MnRbI3 (space group Cc, monoclinic) by r2SCAN => magnetization M 0.00 μB per atom
GaKCs2Br6 (space group Fm-3m, cubic) by r²SCAN+rVV10 => crystallographic density D_x 4.06 g/cm³, energy relative to competing phases 60 meV atom⁻¹, cohesive energy of the solid 3.04 eV atom⁻¹
Ir3EuSi2 (space group Imma, orthorhombic) by PBE => maximum magnetic moment on an individual atom 6.59 μB, magnetisation μ_0M 0.77 T, absolute spin polarisation at the Fermi level 64 %, energy change from FM to the most stable non-FM ordering 12 meV per magnetic atom
Li2BeF4 (space group Pbam) by r2SCAN => formation energy -3.19 eV atom⁻¹ [lab value: Li2BeF4 (R-3): formation enthalpy = -544.25 kcal/mol (298 K)]
strontium copper tungstate (space group I4/m, tetragonal) by r²SCAN+U => crystallographic density D_x 6.93 g/cm³, energy relative to competing phases 16 meV atom⁻¹
PbBaRa (space group Pm, monoclinic) by r²SCAN+rVV10 => magnetization M 0.00 μB per atom
Li5Cr2H13 (space group C2/m) by r2SCAN => mean atomic volume 7.5 Å^3/atom
potassium pentafluoromanganate(III) (space group C2/m, monoclinic) by r²SCAN+U+rVV10 (remark: the magnetic order is undecided) => magnetization M 0.50 μB per atom
ZrCuRbS3 (space group Cmcm, orthorhombic) by r²SCAN+rVV10 => magnetization M 0.00 μB per atom
CrMnTl2Cl6 (space group I4/mmm, tetragonal) by r²SCAN+rVV10 => formation energy -1.43 eV atom⁻¹
AlGa3CaSr (space group P3m1, trigonal) by r2SCAN => formation energy -0.51 eV atom⁻¹
β-potassium bismuth sulfide by r²SCAN+rVV10 => mean atomic volume 26.8 Å^3/atom [lab value: volume = 27.18 Å³/atom (293 K, diffraction)]